| compound | space group | method | remark | maximum zone-center phonon frequency (no LO-TO splitting) [cm-1] | lab value |
|---|---|---|---|---|---|
| monoclinic IrNi7Ge2Si6 | Pm, no. 6 | MACE-MPA-0 (machine-learned potential) | without LO-TO splitting | 387 | - |
| alpha-Sc | - | PBE | without LO-TO splitting | 227 | highest zone-centre phonon 230.5 cm⁻¹ (inelastic neutron scattering) |